Simulation summary

## MnAuGa in Immm
r2SCAN results
field gradient Vzz (Mn): -1.02 ×10²¹ V/m²
field gradient's asymmetry (Mn): 0.92
quadrupole coupling size (Mn): 8.11 MHz
highest NQR line (Mn): 2.17 MHz
field gradient Vzz (Ga): 8.82 ×10²¹ V/m²
field gradient's asymmetry (Ga): 0.29

## RbLu2CuSe3S in Cmcm
r2SCAN results
mean electron mass: 0.55 electron masses

## Ni2CoBr6 in C2/m
r2SCAN+U+rVV10 results
net moment: 0.00 μB per atom

## K5InO4 in Pmmn
r2SCAN results
nearest neighbours (In–O): 2.09 Å
nearest neighbours (K–O): 2.65 Å

## hexagonal Na3P
r2SCAN results
shear modulus: 17.0 GPa
Young's modulus: 42.2 GPa
Poisson ratio: 0.24
density: 1.80 g/cm³
hydrostatic bulk modulus: 27.3 GPa
universal anisotropy index: 0.56
measured: density 1.75 g/cm³ (Na3As type, X-ray density), bulk modulus 26.5 GPa (hexagonal Na3As-type, powder, 300 K, XRD pressure-volume data)

## Y3RuGe3 in C2/m
r2SCAN results
states at the Fermi level per eV per atom of its element (Y 4d): 0.56
states at the Fermi level per eV per atom of its element (Ru 4d): 0.51
states at the Fermi level per eV per atom of its element (Ge 4s): 0.014
states at the Fermi level per eV per atom of its element (Ge 4p): 0.18

## VMoO2 in Pc
r2SCAN+U results
distance to the next valence band of its spin: 0.17 eV

## Nb2AuC in P63/mmc
r2SCAN results
shear modulus: 78.9 GPa
Young's modulus: 210 GPa
Poisson ratio: 0.33
density: 10.9 g/cm³
hydrostatic bulk modulus: 203 GPa
universal anisotropy index: 0.16

## ZrTi2Pd4Sb4 in Pm
r2SCAN results
mean Bader charge (Zr): 1.62 e
mean Bader charge (Ti): 1.34 e
mean Bader charge (Pd): -0.67 e
mean Bader charge (Sb): -0.41 e

## Mg5Ni in C2/m
r2SCAN results
permittivity at 633 nm (ε1): -19
permittivity at 633 nm (ε2): 29

## AgGaGeTe4 in I-4
r2SCAN+rVV10 results
bulk modulus: 34 GPa

## Zr3InN in C2/m
r2SCAN results
states at the Fermi level: 0.38 per eV per atom